Simulation summary

* Ni₃TlIn₂ in P6/mmm, hexagonal: r2SCAN meta-GGA r2SCAN square-wire resistivity ρ (w = 8 nm, T = 300 K) 9.0 uOhm cm
* Rb2Ba2Pt in R-3m: r²SCAN+rVV10 ρ_calc 3.59 g/cc, decomposition energy ΔE_d (compound minus competing phases) 24 meV/atom, E_coh 2.82 eV per atom, DOS(E_F) 0.66 per eV per atom
* CsP2 in P21/m: GGA-PBEsol ΔH_f -0.4 eV per atom
* Tl₂SeO₃ in C2, monoclinic: r²SCAN+rVV10 net magnetic moment μ 0.0 μ_B/atom
* Na₂₀Sr₆P₃ in P3̄, trigonal: GGA-PBEsol net magnetic moment μ 0.0 μ_B/atom
* scheelite-type NaBiW₂O₈ in I4̄, tetragonal: r2SCAN meta-GGA optical dielectric constant 4.52
* UScC₂ in R3̄m, rhombohedral: r2SCAN meta-GGA ρ_calc 8.81 g/cc, decomposition energy ΔE_d (compound minus competing phases) 14 meV/atom, E_coh 6.66 eV per atom, DOS(E_F) 0.36 per eV per atom
* Sc₂HfSe₄ in P2/c, monoclinic: r²SCAN+rVV10 atomic volume 22 Å3/atom
* proustite Ag₃AsS₃: r²SCAN+rVV10 atomic volume 21 Å3/atom; vs expt.: volume 20.85 Å³/atom (63 K, diffraction)
* RhSn in P63/mmc: GGA-PBEsol ΔH_f -0.5 eV per atom
* Tl₂Hg₃SeS₃ in Cc, monoclinic: r²SCAN, of the electrons alone, at long wavelengths double refraction 0.264, real part of the refractive index 2.963
* RbAu(IO₃)₄ in C2, monoclinic: r2SCAN meta-GGA ρ_calc 5.42 g/cc, decomposition energy ΔE_d (compound minus competing phases) -8 meV/atom, E_coh 2.86 eV per atom
* Li₃AuS₂ in P4₂/mcm, tetragonal: r²SCAN+rVV10 atomic volume 17 Å3/atom; vs expt.: Li3AuS2 (Ibam): volume 17.04 Å³/atom (153 K, diffraction)
* Na₆Te₅ in Imm2, orthorhombic: r2SCAN meta-GGA decomposition energy ΔE_d (compound minus competing phases) 81 meV/atom
* ScMgAu₂ in Fm3̄m, cubic: GGA-PBEsol ρ_calc 10.68 g/cc, DOS(E_F) 0.49 per eV per atom
* TlInBr₂ in Pmma, orthorhombic: optB86b-vdW ΔH_f -0.8 eV per atom
* CaLaRu₄Be₄ in P4/mmm, tetragonal: r²SCAN+rVV10 ΔH_f 0.0 eV per atom
* beta-SrCN₂: r2SCAN meta-GGA net magnetic moment μ 0.0 μ_B/atom
* RbMn2AuAs2 in I4/mmm: r²SCAN+rVV10 ΔH_f -0.5 eV per atom
* BaSeS in C2, monoclinic: r²SCAN+rVV10 ρ_calc 4.41 g/cc, E_coh 4.31 eV per atom
* TaSiP in P4/nmm, tetragonal: r2SCAN meta-GGA atomic volume 15 Å3/atom
* K₂ZnSb₄ in I4̄2d, tetragonal: GGA-PBE ρ_calc 4.24 g/cc, decomposition energy ΔE_d (compound minus competing phases) 37 meV/atom, E_coh 2.22 eV per atom
* Pb₂HfTiO₆ in I4mm, tetragonal: r2SCAN meta-GGA ΔH_f -2.6 eV per atom
* BaAl in Cmcm, orthorhombic: GGA-PBEsol atomic volume 36 Å3/atom